Computed values

formula, symmetry, case, functional, remark, calculated minimum direct band gap [eV], measured
Sb2TeSe, P3m1, -, HSE06@PBE, "doubtful: the step to a band edge, which was taken from another method's bands, may not hold here", 0.162, -
alumotantite (AlTaO4), -, -, PW91, -, 3.452, -
AlN, -, [11-20] axis strained uniaxially by +1.6%, PBE, -, 4.050, "unstrained AlN (wurtzite, P63mc): band gap 6.2 eV (298 K)"
Cs3RbClI3, R-3m, +2% biaxial strain parallel to (10-10), HSE06@PBE, -, 4.640, -
MgZnO2, P3m1, +2% biaxial strain in the (10-10) plane, HSE06@PBE, -, 3.301, "MgZnO2 (alloy, P63mc): band gap 4.5 eV (film)"
baddeleyite-type TiO2, -, -, HSE06, -, 3.828, "TiO2 (anatase, I41/amd): smallest direct gap 3.5 eV"
rock-salt KBr, Fm-3m, -, PBE, -, 4.425, "band gap 7.4 eV (rock salt, mostly low-temperature values)"
Hf4S7Se, P3m1, -2.25% biaxial strain parallel to (0001), LDA, -, 0.539, -
CdZnSiO4, Imma, -, HSE06@PBE, -, 3.361, -
InAl2P3, P3m1, at p = 4 GPa, PBE+D3(BJ), -, 2.151, -
cubic HfO2, -, at p = 12 GPa, RPBE, -, 3.989, "HfO2 (monoclinic, P21/c) at ambient pressure: smallest direct gap 5.61 eV (powder, 300 K, diffuse reflectance)"
SnO, -, freestanding sheet, WC, -, 2.804, -
willemite-II Si3N4, -, -, r2SCAN+D4, -, 4.886, Si3N4 (Fd-3m): band gap 5.05 eV
GaN, -, "+3.6% biaxial strain in (11-20), no Poisson relaxation", PBEsol, -, 1.261, "unstrained GaN (wurtzite, P63mc): band gap 3.5 eV"
PbHgS2, R3m, -, HSE06@PBE, -, 1.794, -
GaSbSe2Te, -, "freestanding sheet, biaxial in-plane strain ε = +4.5%", HSE06@PBE, -, 1.012, -